formula; space group; system; method; remark; result; observed
Ti₂Ir; #139; -; r²SCAN; -; ρ(300 K) 9.4 μΩ-cm; -
SnSiSSe3; P3m1; -; LDA; -; theoretical min. direct gap 0.886 eV; -
Ca2HfZr3Ir4; C222; -; PET-OMAD-S (machine-learned potential); -; "shear sound speed (polycrystalline) 1.905 km s⁻¹; Debye temperature derived from elastic moduli 228.9 K"; -
Mg₂SiO₄; #122; -; PET-MAD-S 1.6 (machine-learned potential); -; cell volume per atom 11.0 Å3/atom; Mg2SiO4 (Pnma): volume 10.33 Å³/atom (298 K, diffraction)
CaAg₂SiSTe₃; #8; -; r²SCAN+rVV10; doubtful; conduction-band effective mass 0.27 m₀; -
BeZnO₂; #122; biaxially strained by +1% in the (100) plane; r²SCAN; -; "total energy per atom referenced to zero strain 1.224 meV/atom; average in-plane stress (σ_xx + σ_yy)/2 (tensile > 0) 2.299 GPa"; -
ε-Ag₃Sn; #59; under uniaxial strain of +1.5% in the [010] direction; r²SCAN; -; "DOS near E_F (about ±0.2 eV) 0.248 states/eV per atom; total energy per atom referenced to zero strain 1.000 meV/atom; applied uniaxial stress (σ > 0 for tension) 0.940 GPa"; -
Ti₂TaS₅Se; #156; at p = 1.5 GPa; rVV10; -; lowest Γ-point phonon frequency excluding acoustic modes (imaginary reported as negative) 31.08 cm^-1; -
CaLa₂Ga₃; #123; under uniaxial strain of +2.4% in the [001] direction; GGA-PBEsol; -; lowest Γ-point phonon frequency excluding acoustic modes (imaginary reported as negative) 58.80 cm^-1; -
CrReNi₈; #83; -; r²SCAN; -; DOS near E_F (about ±0.2 eV) 0.996 states/eV per atom; -
MgTiO₃; #12; -; HSE; -; theoretical bandgap energy 5.21 eV; MgTiO3 (R-3): band gap 3.7 eV (298 K)
Sr2NbO4; I4/mmm; -; HSE; -; DOS near E_F (about ±0.2 eV) 0.285 states/eV per atom; -
Ti₃Sn; #221; biaxially strained by +0.8% in the (001) plane; PET-OMat-S (machine-learned potential); -; cell volume per atom 18.0 Å3/atom; -
HfPt₂Se₅Te; #156; -; rVV10; without LO-TO splitting; maximum zone-center phonon frequency (no LO-TO splitting) 211 cm^-1; -
3R-NbSe₂; -; (0001) plane strained biaxially by +1%, remaining dimensions unchanged; rVV10; -; theoretical bandgap energy 0.00 eV; unstrained NbSe2 (2H, P63/mmc): band gap 0 eV (a metal, no gap)
YIr₂Zn; #160; constrained to the YCo₂Zn lattice; HISS; doubtful: it relaxed to a cell whose proportions differ from the given one's by over 8%; "DOS near E_F (about ±0.2 eV) 0.358 states/eV per atom; ⟨v_F⟩ 6.384 10⁵ m/s"; -